Calculated properties

DFT (PBEsol) run on Ti2VSi3C6 [P3m1], uniaxially strained by +2% along [11-20] finished: volume = 11.4 Å³ per atom
BEEF-vdW run on CuPt3Si6 [R-3m] finished: volume = 16.2 Å³ per atom
DFT (PBEsol) run on TiV2Ga3 [Cmmm] finished: volume = 14.0 Å³ per atom
rVV10 run on Hf3AuN [Pm-3m], +1% biaxial strain in the (110) plane finished: volume = 17.6 Å³ per atom
r2SCAN meta-GGA run on ordered RbSr0.5Ca0.5As0.5P0.5 [Pm] finished: volume = 36.3 Å³ per atom
DFT (PBEsol) run on Al2LuLaO6 [R32] finished: volume = 10.5 Å³ per atom
r2SCAN meta-GGA run on Co8RhPt [P4/m], +2% (001) biaxial strain finished: volume = 11.9 Å³ per atom
MACE-MPA-0 (machine-learned potential) run on FePbIn2Cl6 [R-3] finished: volume = 29.4 Å³ per atom
rMS-RPBEl run on MoAs2 [Cmc21], under 6 GPa finished: volume = 16.3 Å³ per atom [measured: MoAs2 (C2) at ambient pressure: volume 16.77 Å³/atom (diffraction)]
r2SCAN+rVV10 run on Ag2Se [P-3m1] finished: volume = 20.2 Å³ per atom [measured: Ag2Se (P212121): volume 19.86 Å³/atom (290 K, diffraction)]
DFT (PBEsol) run on Cu2UBa2S5 [C2/m] finished: volume = 22.1 Å³ per atom
MACE-MPA-0 (machine-learned potential) run on AlCo2YCa [Imm2] finished: volume = 18.9 Å³ per atom
rev-vdW-DF2 run on ReMoW2Se8 [Imm2], +1% (010) biaxial strain finished: volume = 20.8 Å³ per atom
DFT (PBEsol) run on Lu3C2 [P-3m1] finished: volume = 18.2 Å³ per atom
DFT (PBEsol) run on Sc4ZrN5 [I4/m] finished: volume = 11.2 Å³ per atom
r2SCAN+D3(BJ) run on C7H6Cl4N2O2 [Cc], under 4 GPa finished: volume = 10.9 Å³ per atom [measured: C7H6Cl4N2O2 (Cc) at ambient pressure: volume 13.28 Å³/atom (295 K, diffraction)]
GFN1-xTB (tight binding) run on AlGa4BAs6 [P3m1], +2% (11-20) biaxial strain finished: volume = 22.3 Å³ per atom
r2SCAN meta-GGA run on Mg4CsN2As [P4/mmm] finished: volume = 20.0 Å³ per atom
r2SCAN meta-GGA run on Cu12Al3Ti [Fmm2], uniaxially strained by +0.5% along [100] finished: volume = 12.2 Å³ per atom
r2SCAN+D3(BJ) run on 21H-SiC [P3m1], -2% (0001) biaxial strain finished: volume = 9.9 Å³ per atom [measured: unstrained SiC (R3m): volume 10.33 Å³/atom (diffraction)]
HISS run on SnAg2Mg [P4/mmm] finished: volume = 19.6 Å³ per atom
DFT (PBEsol) run on AuZrF6 [Fm-3m] finished: volume = 19.2 Å³ per atom
DFT-LDA run on CsKGe2P2 [P3m1] finished: volume = 25.3 Å³ per atom
rev-vdW-DF2 run on W2Mo2S2Te5Se [Cm], -1.5% biaxial strain in the (001) plane finished: volume = 23.0 Å³ per atom